First-principles data

ordered Sr0.5Ca0.5HfO3 (P4/mmm) was studied in r2SCAN meta-GGA, where its computed energy gap equals 4.26 eV.
Within HSEsol, ordered SnS1.5Se0.5 (P21/m) is found to have a computed energy gap of 1.48 eV.
B1 GaN was studied in DFT-LDA, where its Poisson's ratio from the Hill-averaged bulk and shear moduli equals 0.224, its longitudinal wave velocity of the polycrystalline aggregate equals 8.297 km s⁻¹, its speed of sound (shear waves, polycrystal) equals 4.951 km s⁻¹ and its Debye temperature derived from elastic moduli equals 775.3 K. When GaN (P63mc) is measured, the Poisson's ratio is 0.255 (isotropic average of measured elastic constants), the longitudinal speed of sound is 7.8 km/s (from the single-crystal elastic constants) and the transverse speed of sound is 4.444 km/s (single crystal, average of measured single-crystal elastic constants). When GaN (wurtzite, P63mc) is measured, the Debye temperature is 600 K.
Within EAM (force field), Fe5Co4Ni (R-3m) (+1.5% biaxial strain in the (0001) plane) is found to have a ΔE vs. the undeformed cell of 5.903 meV per atom and an average in-plane normal stress (+ tensile, − compressive) of 5.386 GPa.